Formula  Symmetry  System  expt.  Functional  Remark  Result
Ge2S4SbScSe  Cm, no. 8  -  -  optB86b-vdW  doubtful: it includes the strain energy of another functional's geometry  E_form -0.8 eV/atom
copper niobate  P-1, no. 2  -  CuNb2O6 (Pbcn): volume = 11.26 Å³/atom (diffraction)  DFT-HSE06  not the ground state  atomic volume 12 Å^3/atom
PbSSe2TeZn3  Cm, no. 8  -  -  DFT-HSE06  -  calculated smallest valence-to-conduction band gap at the same k-point 2.503 eV
Cd2MgTe3  Cmc2_1, no. 36  with the lattice vectors of MgHg2Te3  -  DFT-HSE06  -  calculated smallest valence-to-conduction band gap at the same k-point 2.133 eV
wurtzite indium(III) nitride  -  [1-100] axis strained uniaxially by +1.5%  InN (wurtzite, P63mc): electron mobility = 3200 cm²/(V s) (298 K, low doping); unstrained InN (wurtzite, P63mc): hole mobility = 30 cm²/(V s) (300 K)  PBEsol on HSE06 bands + spin-orbit coupling  -  electron mobility averaged over all directions at 300 K 5999 cm² V⁻¹ s⁻¹; electron mobility parallel to the applied stress at 300 K 6044 cm² V⁻¹ s⁻¹; average electron mobility perpendicular to the stress at 300 K 5976 cm² V⁻¹ s⁻¹; hole mobility at 300 K averaged over x, y and z 76.88 cm² V⁻¹ s⁻¹; 300 K mobility of holes in the loading direction 45.77 cm² V⁻¹ s⁻¹; mean hole mobility transverse to the applied stress at 300 K 92.44 cm² V⁻¹ s⁻¹
CaGeTe2  C2/m, no. 12  -  -  WC  -  atomic volume 29 Å^3/atom
GeHfN4Sn2  Cm, no. 8  -  -  DFT-HSE06  -  E_form -0.3 eV/atom
In2Sb  P63/mmc  -  -  WC  -  calculated band gap Eg 0.0 eV
Li2NaS7Se2  Imm2, no. 44  -  -  DFT-PBEsol  -  E_form -0.4 eV/atom
AlC3Ga2Zr6  C2/m, no. 12  -  -  LAK  doubtful: it includes the strain energy of another functional's geometry  energy of mixing ΔE_mix (reference states: Zr2GaC and Zr2AlC, both in space group R-3m) 3.354 meV atom⁻¹
HfPtSe2Te2  Pm, no. 6  -  -  DFT (LDA)  -  electronic density of states near the Fermi level (within about 0.2 eV) 0.238 states/eV per atom
InGa5P6  R3  -  -  DFT (LDA)  -  calculated band gap Eg 1.1 eV
B1 quicklime  -  +2% (110) biaxial strain  unstrained CaO (Fm-3m): highest zone-centre phonon = 295 cm⁻¹ (infrared dielectric response)  BLYP+D3  without LO-TO splitting  maximum zone-center phonon frequency (no LO-TO splitting) 280 cm⁻¹
CuP2PtSr2  Amm2, no. 38  -  -  DFT-HSE06  doubtful  electronic density of states near the Fermi level (within about 0.4 eV) 0.195 states/eV per atom
BeCdSn2P4  I-4  -  -  TASK  -  average electron effective mass 0.27 m_e
AgCd2Ga  R3m  -  -  optB88-vdW  -  electronic density of states near the Fermi level (within about 0.2 eV) 0.315 states/eV per atom; mean Fermi speed 9.481 10⁵ m/s
BaCa2Si2Sr  Pmn2_1, no. 31  -  -  DFT-PBEsol  -  arithmetic mean of the Voigt and Reuss shear moduli 21.87 GPa; E_Hill 54.46 GPa; isotropic Poisson ratio (VRH) 0.245; polycrystalline longitudinal sound velocity 4.444 km s⁻¹; polycrystalline transverse sound velocity 2.583 km s⁻¹
MoSc2Si5  I4mm, no. 107  -  -  r2SCAN+rVV10  -  electronic density of states near the Fermi level (within about 0.2 eV) 0.502 states/eV per atom
FH3K2Mg  Immm, no. 71  pressure: 6 GPa  -  r2SCAN+D4  -  static dielectric constant 6
Ge4SSeTe2  R3m  -0.5% biaxial strain in the (0001) plane  -  DFT-r2SCAN  -  relative change in the (0001) interplanar spacing 0.763 %
AgAu2Cu2Sn  P-4m2, no. 115  -  -  DFT-HSE06  -  E_form 0.1 eV/atom
Be2Cd2SeTe3  Amm2, no. 38  -  -  GLLB-SC  -  calculated smallest valence-to-conduction band gap at the same k-point 1.936 eV
Hf2S3Se  C2/m, no. 12  -  -  r2SCAN+D3(BJ)  -  average Hf-site bond length (6 nearest neighbors) 2.573 angstrom
B2O6PbSn  R-3, no. 148  [0001] axis strained uniaxially by +3%  -  optPBE-vdW  -  energy difference ΔE with respect to the unstrained lattice 2.234 meV atom⁻¹; uniaxial stress σ (positive in tension) 2.140 GPa
In2BiSbSe4  P2/m  -1.6% biaxial strain in the (001) plane  -  DFT-PBEsol  without LO-TO splitting  maximum zone-center phonon frequency (no LO-TO splitting) 139 cm⁻¹
CuLaMgP2  P3m1, no. 156  -0.8% (11-20) biaxial strain  -  r2SCANh+SOC  -  calculated smallest valence-to-conduction band gap at the same k-point 1.918 eV; energy difference ΔE with respect to the unstrained lattice 1.376 meV atom⁻¹; avg. in-plane stress (+ = tension) -1.359 GPa
LuPd  Cmcm  -  -  PET-MAD-S 1.6 (machine-learned potential)  -  lowest q = 0 optical phonon frequency ν_opt (minus sign if imaginary) 85.12 cm⁻¹
AlGaS3  Cc, no. 9  [001] axis strained uniaxially by +1.5%  -  r2SCAN+D3(BJ)-ATM  -  calculated band gap Eg 2.8 eV
β-lead(IV) oxide  -  [100] axis strained uniaxially by -1.5%  unstrained PbO2 (P42/mnm): highest zone-centre phonon = 653 cm⁻¹ (Raman)  DFT-r2SCAN  without LO-TO splitting  maximum zone-center phonon frequency (no LO-TO splitting) 643 cm⁻¹
CsF4TlZn  I4mm, no. 107  -  -  r2SCAN+SOC  -  calculated smallest valence-to-conduction band gap at the same k-point 4.585 eV
CsTl2I3  P-3m1  -  -  DFT-r2SCAN  -  atomic volume 48 Å^3/atom
Ni2V3  I4/mmm, no. 139  [001] axis strained uniaxially by +1%  -  PET-OMat-S (machine-learned potential)  -  atomic volume 12 Å^3/atom